Computed values

1. wurtzite zinc monoxide: DD-RSH-CAM with spin-orbit coupling calculated bandgap 3.92 eV [experimental value: band gap = 3.2 eV (300 K)]
2. tetragonal ordered In0.75Ga0.25P (I-42m): r²SCAN calculated bandgap 1.25 eV [experimental value: In0.75Ga0.25P (P63mc): band gap = 1.6 eV (nanostructure, 10 K, photoluminescence assigned to band-to-band emission)]